Calculated properties

hexagonal Ag3Bi [P-6m2]
functional: DFT-LDA
mean density of states in a window of roughly ±0.2 eV centred on EF: 0.368 states/eV per atom
avg. Fermi velocity vF: 8.845 10⁵ m/s
energy per atom referenced to the Pm-3m structure: 124.6 meV per atom

rhombohedral ordered InP0.5Sb0.5 [R3m]
functional: PET-OMAD-S (machine-learned potential)
min. optical phonon freq. at Γ (imag. as negative): 39.95 cm^-1

rosiaite-type strontium metaantimonate, (0001) plane strained biaxially by -2.4%
functional: DFT (PBE)
low-frequency dielectric constant: 9.1

tetragonal NaFeCrO4 [P4322]
functional: PBE+U
maximum local spin moment: 4.210 μ_B

ScAl3O6 [Cm]
functional: DFT (PBEsol)
calculated E_gap: 4.27 eV

trigonal Ga2AlN3 [P3m1], pressurized to 12 GPa
functional: DFT (PBE)
calculated minimum vertical band gap: 2.742 eV
measured: Ga2AlN3 (alloy, P63mc): band gap = 4.09 eV (film, photoluminescence peak)

tetragonal ScAu2 [I4/mmm]
functional: vdW-DF
atomic volume: 19.4 Å3/atom

hexagonal ZrMoS4 [P-6m2], +0.75% [11-20] uniaxial strain
functional: GFN1-xTB (tight binding)
calculated E_gap: 0.41 eV